DFT results

[DFT-r2SCAN] CdSnO2 (P4/nmm, No. 129), pressure: 1.5 GPa: cell volume per atom = 19.4 Å³ per atom
[GFN1-xTB (tight binding)] W3MoS2Se6 (P3m1, No. 156), under uniaxial strain of -1% in the [1-100] direction: cell volume per atom = 18.4 Å³ per atom
[PET-OMat-S (machine-learned potential)] NiSb (Cmcm, No. 63): cell volume per atom = 17.5 Å³ per atom [expt.: NiSb (P63/mmc): volume = 17.28 Å³/atom (diffraction)]
[rev-vdW-DF2] rhombohedral CrCl3: cell volume per atom = 21.8 Å³ per atom [expt.: CrCl3 (P3212): volume = 22.60 Å³/atom (diffraction)]
[DFT-r2SCAN] Cs2Pb2Cl3Br3 (P-4m2, No. 115), pressure: 1 GPa: cell volume per atom = 37.7 Å³ per atom
[DFT-PBEsol] Hf2NbN3 (I4/mmm, No. 139), under uniaxial strain of +2.4% in the [001] direction: cell volume per atom = 11.3 Å³ per atom
[DFT-r2SCAN] Hf2TiNbN4 (R3m, No. 160): cell volume per atom = 10.9 Å³ per atom
[MACE-MPA-0 (machine-learned potential)] Rb2Y2S3O (Pm, No. 6): cell volume per atom = 25.7 Å³ per atom
[DFT (LDA)] Ti2InN MAX phase: cell volume per atom = 13.7 Å³ per atom
[PET-OMat-S (machine-learned potential)] Li16TaNbP8O (R3, No. 146), +1.5% biaxial strain parallel to (0001): cell volume per atom = 16.4 Å³ per atom
[MACE-MPA-0 (machine-learned potential)] ZrCuPb2 (P4/nmm, No. 129), +1.2% biaxial strain parallel to (001): cell volume per atom = 22.1 Å³ per atom
[PW91] Be12Ni (I4/mmm): cell volume per atom = 8.0 Å³ per atom